DFT results

Calculations on AlCo₆InN₂ (P4/mmm, #123) with DFT (PBEsol) yield a density of electronic states g(E) within roughly 0.2 eV on either side of the Fermi level of 0.757 states/eV per atom, a spin polarization ratio near the Fermi energy of -18.99 % and a maximum spin magnetic moment on a single atom of 0.770 μ_B.

With DFT (PBEsol), we obtain for NbO₄Sb (P2₁/c, #14) a volume per atom of 13.5 A^3/atom. Experiment gives NbO4Sb (Pna21) a volume of 13.47 Å³/atom (diffraction).

Calculations on Al₂AsP (P3m1, #156) with PET-OMat-S+D3(BJ) (machine-learned potential) yield a bulk modulus B_0 of 80 GPa.

Calculations on GeMg₂O₆Ti (R3, #146) with r2SCAN meta-GGA yield a calculated E_gap of 3.53 eV.

Calculations on Li₂Na₂OSe (R3m, #160) with DFT (PBEsol) yield a density of 2.592 g/cm^3, a mean nearest-neighbour (NN) spacing of 2.298 Å, a lattice parameter along the a axis of 4.228 Å, a cell length c of 19.23 Å and an average distance from the Se site to its 8 nearest neighbors of 2.682 Å.

With r2SCAN+D3(BJ), we obtain for HfMgO₇Si₂ (C2, #5) a ΔE_f of -3.28 eV atom⁻¹.

Calculations on titanium dioxide (Fd3̄m, #227) (-1.5% (110) biaxial strain) with DFT (PBEsol) (remark: doubtful) yield a harmonic average of the effective mass of holes over crystal directions of 1.290 m₀. As measured, unstrained TiO2 (anatase, I41/amd) has a hole mass of 0.8 m_e.

With DFT (PBEsol), we obtain for Ba₂GeSi₃ (C2, #5) a lattice parameter along the a axis of 6.558 Å, a b lattice parameter of 14.22 Å, a cell length c of 4.567 Å, a density of 4.688 g/cm^3 and a mean nearest-neighbour (NN) spacing of 2.683 Å.